First-principles data

GaAl4As5 (R3m)
functional: PET-OMat-S (machine-learned potential)
bulk modulus: 65 GPa

Bi₂Te₃ (dibismuth tritelluride) (R3̄m)
functional: revPBE+D3(BJ)
bulk modulus: 41 GPa
experimental value: bulk modulus = 32.5 GPa (alpha, rhombohedral tetradymite)

TaN (P63mc)
functional: PET-MAD-S 1.6 (machine-learned potential)
bulk modulus: 272 GPa
experimental value: TaN (phase not stated): bulk modulus = 288 GPa

hexagonal diamond Si (P63/mmc)
functional: LDA
bulk modulus: 97 GPa
experimental value: Si (diamond, Fd-3m): bulk modulus = 99 GPa

BaSrPb2O6 (Fm-3m), on the lattice of BaSrTi2O6
functional: MACE-MPA-0 (machine-learned potential)
bulk modulus: 308 GPa

Al₃NiPtMo (Amm2)
functional: PET-OMat-S (machine-learned potential)
bulk modulus: 167 GPa

HfC (hafnium(IV) carbide) (Fm3̄m), constrained to the NbC lattice
functional: PET-OMAD-S (machine-learned potential)
bulk modulus: 378 GPa
experimental value: unstrained HfC (rock salt, Fm-3m): bulk modulus = 243 GPa (single crystal, from measured single-crystal elastic constants)

Hg4Zn4S7Se (P3m1)
functional: Stillinger-Weber (force field)
bulk modulus: 81 GPa

PdSe2 (Pa-3)
functional: r2SCAN
bulk modulus: 92 GPa

ordered EuS₀.₅Te₀.₅ (P4/mmm)
functional: PET-OMat-S (machine-learned potential)
bulk modulus: 41 GPa

ordered W₀.₂₅Mo₀.₇₅N (P2/m)
functional: PET-MAD-S 1.6 (machine-learned potential)
bulk modulus: 307 GPa

Cu₄YLi (F4̄3m)
functional: MACE-MPA-0 (machine-learned potential)
bulk modulus: 73 GPa